When a (100)-oriented surface of Nb2Fe (space group I4/mcm, tetragonal) (12.0 Å thick film) is calculated with TASK, the E_vac − E_F is 2.50 eV.

We ran r2SCAN meta-GGA on a (101) film of GdCo2B2 (about 10 Å thick, with Fe for the outermost Co) and found that its E_vac − E_F is 4.79 eV.

We ran HSE12 on the (0001) surface of IrZnIn2 (space group P63/mmc) (8.6 Å film) and found that its E_vac − E_F is 3.58 eV.

When a (110)-oriented surface of YScInAl (space group F-43m, cubic) (10.0 Å thick film) is calculated with DFT (PBEsol), the E_vac − E_F is 3.50 eV.

When a (11-20)-oriented surface of SrAg2Zn (space group R3m, rhombohedral) (6.8 Å thick film) is calculated with rev-vdW-DF2 (remark: doubtful: the cells may differ in a second way, such as a distortion that only some of them made, so their differences needn't come from the stated change), the E_vac − E_F is 3.21 eV.

We ran r2SCAN+D3(BJ)-ATM on a (11-20)-oriented surface of Hf2GaN (space group R3m, rhombohedral) (9.5 Å thick film) and found that its E_vac − E_F is 3.40 eV.

We ran r2SCAN meta-GGA on the (11-20) surface of Ti2Ni3Si4 (space group P-3m1) (3.8 Å film) and found that its E_vac − E_F is 4.40 eV.

When a (11-20)-oriented surface of TiNiAl2 (space group P3m1, trigonal) (5.6 Å thick film) is calculated with DFT (PBEsol), the E_vac − E_F is 3.80 eV.

When the (0001) surface of Mg4In3 (space group P63/m) (10.6 Å film) is calculated with DFT-LDA, the E_vac − E_F is 3.62 eV.

When a thin (001)-oriented layer of TiPt4 (thickness ≈ 14 Å, indices referred to the ordered cell, Ni substituted for the outermost Pt) is calculated with HISS+SOC, the E_vac − E_F is 3.79 eV.

We ran DFT-LDA on a (11-20) film of Fe6Co (about 10 Å thick ({321} on the underlying cubic axes), with Mn for the outermost Fe) and found that its E_vac − E_F is 4.28 eV.

When a (100)-oriented surface of CaRhSiN (space group P4/nmm, tetragonal) (7.7 Å thick film) is calculated with GAM, the E_vac − E_F is 3.52 eV.

When a (11-20)-oriented surface of CaLa2Ir (space group R-3m, rhombohedral) (4.1 Å thick film) is calculated with BEEF-vdW, the E_vac − E_F is 2.94 eV.

When a (010)-oriented surface of TiNb2Mo3 (space group Cmm2, orthorhombic) (4.5 Å thick film) is calculated with r2SCAN+D3(BJ)-ATM, the E_vac − E_F is 4.51 eV.

We ran DFT (PBEsol) on a (100)-oriented surface of TiVAs (space group P4/nmm, tetragonal) (7.1 Å thick film) and found that its E_vac − E_F is 4.06 eV.

When a (010)-oriented surface of Ti2In (space group Cmcm, orthorhombic) (14.4 Å thick film) is calculated with r2SCAN meta-GGA, the E_vac − E_F is 4.20 eV.

We ran DFT (PBEsol) on a (010)-oriented surface of MoRuNi (space group P2_1/m, monoclinic) (10.6 Å thick film) and found that its E_vac − E_F is 4.91 eV.

When a (001)-oriented surface of Fe2Co3Pt4 (space group C2/m, monoclinic) (15.0 Å thick film) is calculated with DFT (PBEsol), the E_vac − E_F is 4.64 eV.

When an isolated sheet of ordered Hf0.5Ti0.5Se2 (space group C2/m, monoclinic) (1 ML) is calculated with optPBE-vdW, the E_vac − E_F is 5.51 eV.

When a (010)-oriented surface of La6PAs5 (space group C2/m, monoclinic) (6.5 Å thick film) is calculated with GAM, the E_vac − E_F is 3.24 eV.

When a (100)-oriented surface of CaRuIrSi2 (space group I-4m2, tetragonal) (6.2 Å thick film) is calculated with HSE12s, the E_vac − E_F is 4.36 eV.

When a (11-20)-oriented surface of SrRhZnIn (space group R3m, rhombohedral) (8.8 Å thick film) is calculated with r2SCAN+D3(BJ), the E_vac − E_F is 3.44 eV.

We ran HSE06 hybrid DFT on a (100)-oriented surface of AuAg4In (space group C2/m, monoclinic) (17.3 Å thick film) (remark: doubtful: the k-mesh, or the interpolation on it, may be too coarse) and found that its E_vac − E_F is 4.05 eV.

When the (100) surface of Nb3Ru4Cu (space group I4/mmm) (11.0 Å film) is calculated with HSE06 hybrid DFT, the E_vac − E_F is 4.56 eV.

We ran DFT-LDA on a (001)-oriented surface of vanadium metal (space group Im-3m, cubic) (8.9 Å thick film) and found that its E_vac − E_F is 4.03 eV. Experiment gives V (Im-3m) a work function of 4.3 eV.

We ran DFT (PBEsol) on a thin (110)-oriented layer of RuPt3 (~10 Å slab cut parallel to {100} of the cubic parent structure, with Ni occupying the outermost Pt sites) and found that its E_vac − E_F is 4.87 eV.

We ran DFT-LDA on a (100)-oriented surface of rutile vanadium(IV) oxide (space group P4_2/mnm, tetragonal) (4.5 Å thick film) and found that its E_vac − E_F is 5.87 eV. Measurements on VO2 (P21/c) find a work function of 4.81 eV.

We ran DFT (PBEsol) on a (100)-oriented surface of LaPdAgSn2 (space group P4/nmm, tetragonal) (4.6 Å thick film) and found that its E_vac − E_F is 4.16 eV.

When a (110)-oriented surface of orthorhombic ruthenium diboride (7.3 Å thick film) is calculated with DFT (PBEsol), the E_vac − E_F is 5.42 eV.

When a (110)-oriented surface of Y5Zn (space group P4/mmm, tetragonal) (10.0 Å thick film) is calculated with r2SCAN meta-GGA, the E_vac − E_F is 2.88 eV.

When a (0001)-oriented surface of PdAg3 (space group P6_3/mmc, hexagonal) (11.6 Å thick film) is calculated with r2SCAN-L (remark: doubtful), the E_vac − E_F is 4.51 eV.

When a (10-11)-oriented surface of Ti7Sn4 (space group R-3m, rhombohedral) (14.3 Å thick film) is calculated with HSE06 hybrid DFT, the E_vac − E_F is 3.71 eV.